BiScCa (space group I4/mmm) | r²SCAN+rVV10 | cell volume per atom 28.6 Å3/atom
Sc5Pb3 (space group P63/mcm), no spin | DFT-r2SCAN | cell volume per atom 24.2 Å3/atom [experiment: Sc5Pb3 (P63/mcm): volume 23.90 Å³/atom (diffraction)]
Mg6GeO8 (space group Fm-3m) | DFT-HSE06 | cell volume per atom 9.8 Å3/atom
spinel Rh2MnO4 | r²SCAN+rVV10 | cell volume per atom 11.3 Å3/atom
CuGa7Si8O28 (space group P1) | DFT-r2SCAN | cell volume per atom 10.9 Å3/atom
GaZnAgTe3 (space group C222) | r²SCAN+rVV10 | cell volume per atom 29.5 Å3/atom
In2GeTe (space group I-42d) | r²SCAN+rVV10 | cell volume per atom 32.2 Å3/atom
PdY2Tb (space group Pnma) | DFT-r2SCAN | cell volume per atom 28.2 Å3/atom
Ag2SiF6 (space group P-3m1) | r²SCAN+rVV10 | cell volume per atom 11.6 Å3/atom
SnZnTl2S4 (space group I-42m) | DFT-r2SCAN | cell volume per atom 25.1 Å3/atom
TlSe-type indium(II) telluride | r²SCAN+rVV10 | cell volume per atom 32.0 Å3/atom [experiment: InTe (Fm-3m): volume 29.22 Å³/atom (diffraction)]
Y4Se3S (space group Cmmm) | DFT-r2SCAN | cell volume per atom 23.3 Å3/atom
AlGa2As3 (space group I-4m2) | r²SCAN+rVV10 | cell volume per atom 22.6 Å3/atom
Ga2Cu2Te3Se (space group C2) | DFT-r2SCAN | cell volume per atom 25.9 Å3/atom
ZnAu7 (space group Fm-3m) | DFT-r2SCAN | cell volume per atom 17.2 Å3/atom
periclase (magnesia) | HSE06+D3 | cell volume per atom 8.9 Å3/atom [experiment: volume 9.34 Å³/atom (diffraction)]